{"compound": "Al₂GeN₄Zn", "space_group": "Pmn2₁", "method": "r2SCANh", "enthalpy of formation [eV/atom]": -1.01}
{"compound": "Fe₄Ir", "space_group": "R3̄m", "method": "r2SCAN+rVV10", "enthalpy of formation [eV/atom]": -0.13}
{"compound": "α-NaO₂V", "method": "r2SCAN+U", "enthalpy of formation [eV/atom]": -2.35}
{"compound": "As₂MnTi", "space_group": "P3̄m1", "method": "DFT-r2SCAN", "enthalpy of formation [eV/atom]": -0.78}
{"compound": "Gd2W2O9", "space_group": "P21/c", "method": "r2SCAN+U", "enthalpy of formation [eV/atom]": -2.94, "experiment": "formation enthalpy -3795 kJ/mol (298 K)"}
{"compound": "As₄Ba₄Si", "space_group": "P4̄3n", "method": "r2SCAN+rVV10", "enthalpy of formation [eV/atom]": -1.24}
{"compound": "KHg2Cl5", "space_group": "P21/m", "method": "r2SCAN+rVV10", "enthalpy of formation [eV/atom]": -1.21}
{"compound": "Ca4ZnSe5", "space_group": "R3m", "method": "r2SCAN+rVV10", "enthalpy of formation [eV/atom]": -1.69}
{"compound": "Pr2Ir3Al9", "space_group": "Cmcm", "method": "DFT-r2SCAN", "enthalpy of formation [eV/atom]": -0.90}
{"compound": "KNb₃O₈", "space_group": "Cmcm", "method": "DFT-r2SCAN", "enthalpy of formation [eV/atom]": -2.85}
{"compound": "YZn₅", "space_group": "P6/mmm", "method": "DFT-r2SCAN", "enthalpy of formation [eV/atom]": -0.35}
{"compound": "TiTaSe", "space_group": "P4/nmm", "method": "optB86b-vdW", "enthalpy of formation [eV/atom]": -0.77}
{"compound": "tetragonal SrC2", "space_group": "I4/mmm", "method": "DFT-HSE06", "enthalpy of formation [eV/atom]": -0.01, "experiment": "formation enthalpy -84.5 kJ/mol (tetragonal, 298 K)"}
{"compound": "Y3ZnS2", "space_group": "Immm", "method": "DFT-r2SCAN", "enthalpy of formation [eV/atom]": -1.62}
{"compound": "K₂O₇Zn₆", "space_group": "P4₂/mnm", "method": "DFT-r2SCAN", "enthalpy of formation [eV/atom]": -1.60}
{"compound": "MoO₅U", "space_group": "Pcca", "method": "r2SCAN+U", "enthalpy of formation [eV/atom]": -2.83}
{"compound": "famatinite-type AsCu₃Se₄", "method": "DFT-r2SCAN", "enthalpy of formation [eV/atom]": -0.19, "experiment": "formation enthalpy -157.2 kJ/mol (298 K, EMF)"}
{"compound": "N₄Nd₃Th", "space_group": "Cmmm", "method": "DFT-r2SCAN", "enthalpy of formation [eV/atom]": -1.68}
{"compound": "Sc5SbTe5", "space_group": "C2/m", "method": "r2SCAN+rVV10", "enthalpy of formation [eV/atom]": -1.37}
{"compound": "Sc4Ti3O12", "space_group": "P-1", "method": "DFT-r2SCAN", "enthalpy of formation [eV/atom]": -3.60}
{"compound": "Ag₂MgO₄", "space_group": "I4₁/amd", "method": "r2SCAN+U", "enthalpy of formation [eV/atom]": -0.88}
{"compound": "CuLi₂Sn", "space_group": "Fm3̄m", "method": "DFT-r2SCAN", "enthalpy of formation [eV/atom]": -0.16}
{"compound": "CrB-type HfAl", "space_group": "Cmcm", "method": "DFT-r2SCAN", "enthalpy of formation [eV/atom]": -0.45, "experiment": "formation enthalpy -79.79 kJ/mol (direct synthesis calorimetry)"}
{"compound": "GaNb₂Ta", "space_group": "Cmmm", "method": "DFT-r2SCAN", "enthalpy of formation [eV/atom]": -0.17}